Simulation summary

Q: What does B3LYP give for wurtzite gallium nitride in P6₃mc, hexagonal?
A: The computed bandgap energy is 3.39 eV.
As measured, GaN (P63mc) has a band gap of 3.4 eV (wurtzite, optical).

Task: estimate the PBEsol result for wolframite indium tantalate in P2/c, monoclinic.
Answer: computed bandgap energy 3.64 eV

Task: estimate the PBE0 result for triclinic copper tungstate (structure from r2SCAN relaxation).
Answer: computed bandgap energy 4.30 eV
In experiments on it, the band gap is 2.3 eV.

Task: estimate the evGW0 result for BGO (bismuth germanate) (structure from r2SCAN relaxation).
Answer: computed bandgap energy 5.83 eV
Experiment gives it a band gap of 4.1 eV (eulytite, 298 K, approximate value).

Task: estimate the GLLB-SC result for thallium selenoiodide in P4/mnc, tetragonal (r2SCAN+rVV10 optimized structure).
Answer: computed bandgap energy 2.58 eV
In experiments on it, the band gap is 1.86 eV (single crystal, indirect).

Task: estimate the PBE0 result for LiYbW₂O₈ in P2/c, monoclinic.
Answer: computed bandgap energy 5.35 eV

Q: What does HISS give for α-magnesium hydride in P4₂/mnm, tetragonal (structure from r2SCAN relaxation)?
A: The computed bandgap energy is 5.48 eV.

Q: What does G0W0 from r2SCAN give for RbPSe₆ in Pca2₁, orthorhombic (r2SCAN+rVV10 optimized structure)?
A: The computed bandgap energy is 2.95 eV.

Task: estimate the LC-ωPBE result for Nd₃Ga₃Ge₂O₁₀S₃ in P6̄2c, hexagonal (structure from r2SCAN relaxation) (remark: 4f levels left out).
Answer: computed bandgap energy 9.93 eV

Task: estimate the G0W0 from r2SCAN result for cadmium silicon phosphide chalcopyrite (structure from r2SCAN relaxation).
Answer: computed bandgap energy 2.17 eV
In the lab, it shows a band gap of 2.2 eV.

Q: What does PBEsol-1/2 give for Tl4PbTe3 in I4/mcm (on the r2SCAN+rVV10 structure)?
A: The computed bandgap energy is 1.32 eV.
When it is measured, the band gap is 0.19 eV (tetragonal, single crystal, ellipsometry / UV-vis diffuse reflectance).

Task: estimate the r2SCAN0 result for LiCu3TiS4 in P-43m.
Answer: computed bandgap energy 3.48 eV
In experiments on it, the band gap is 2.23 eV (powder, diffuse reflectance).

Task: estimate the HISS result for chrysoberyl (beryllium aluminate) (structure from r2SCAN relaxation).
Answer: computed bandgap energy 9.63 eV
Measurements on it find a band gap of 9.0 eV (chrysoberyl, single crystal).

Q: What does r2SCANh give for calcium magnesium silicide in Pnma, orthorhombic?
A: The computed bandgap energy is 0.48 eV.
Measurements on it find a band gap of 0.26 eV (photoemission).

Task: estimate the G0W0 from r2SCAN result for RbAuI₃ in C2/m, monoclinic (r2SCAN+rVV10 optimized structure).
Answer: computed bandgap energy 1.03 eV
Experiment gives RbAuI3 (C2/m) a band gap of 1.11 eV (distorted double perovskite, monoclinic, powder absorption spectroscopy).

Q: What does optB86b-vdW give for antifluorite potassium telluride?
A: The computed bandgap energy is 2.14 eV.

Task: estimate the vdW-DF3-opt2 result for SnGeS₃ in P2₁/c, monoclinic.
Answer: computed bandgap energy 1.25 eV
In the lab, SnGeS3 (P21/c) shows a band gap of 2.23 eV.

Task: estimate the r2SCAN0 result for orthorhombic YTiO₃.
Answer: computed bandgap energy 3.38 eV
In the lab, it shows a band gap of 1.0 eV (Mott gap, approximate).

Q: What does PBE0 give for 1T-PtS2 in P-3m1 (remark: it relaxed far from the starting structure)?
A: The computed bandgap energy is 3.02 eV.
In the lab, it shows a band gap of 0.95 eV (layer-type structure).

Task: estimate the B3LYP result for barium azide in P2₁/m, monoclinic.
Answer: computed bandgap energy 5.44 eV

Task: estimate the HSE06+D3 result for demicheleite-(Cl) (bismuth sulfochloride).
Answer: computed bandgap energy 2.47 eV
Experiment gives it a band gap of 1.89 eV (SbSI type).

Task: estimate the HISS result for CsSbSe2 in P21/c (on the r2SCAN+rVV10 structure).
Answer: computed bandgap energy 2.20 eV

Task: estimate the MS2 result for alpha-bismuth triborate.
Answer: computed bandgap energy 4.07 eV
In experiments on it, the band gap is 4.55 eV (single crystal).

Task: estimate the CAM-B3LYP result for HgCl in I4/mmm (on the r2SCAN+rVV10 structure).
Answer: computed bandgap energy 5.99 eV
In experiments on it, the band gap is 3.5 eV.

Q: What does HSE06 give for Cs₂Ag₂TiS₄ in P4₂/mcm, tetragonal?
A: The computed bandgap energy is 2.48 eV.
Experimentally, Cs2Ag2TiS4 (P42/mcm) has a band gap of 2.44 eV (optical absorption).

Q: What does HSE06 with spin-orbit coupling give for Cd₄As₂Br₃ in Pa3̄, cubic (r2SCAN+rVV10 optimized structure)?
A: The computed bandgap energy is 1.88 eV.

Task: estimate the B3LYP result for KYbSiS₄ in P2₁, monoclinic (structure from r2SCAN relaxation).
Answer: computed bandgap energy 1.83 eV
As measured, KYbSiS4 (monoclinic) has a band gap of 2.34 eV (single crystal).

Task: estimate the r2SCANh result for ReO3-type scandium fluoride.
Answer: computed bandgap energy 8.25 eV

Q: What does DD-RSH-CAM give for Bi₄GeTe₇ in P3̄m1, trigonal (r2SCAN+rVV10 optimized structure) (remark: without spin–orbit coupling, which may invert its bands)?
A: The computed bandgap energy is 0.79 eV.
Experiment gives it a band gap of 0.22 eV (0 K).

Q: What does r2SCAN give for O'3-sodium nickel oxide in C2/m, monoclinic?
A: The computed bandgap energy is 0.21 eV.

Task: estimate the G0W0 from HSE06 result for K₃CdB₅O₁₀ in P2₁/c, monoclinic (structure from r2SCAN relaxation).
Answer: computed bandgap energy 7.58 eV

Q: What does optB86b-vdW give for CdSc2S4 in Fd-3m?
A: The computed bandgap energy is 0.90 eV.
When it is measured, the band gap is 2.3 eV (spinel).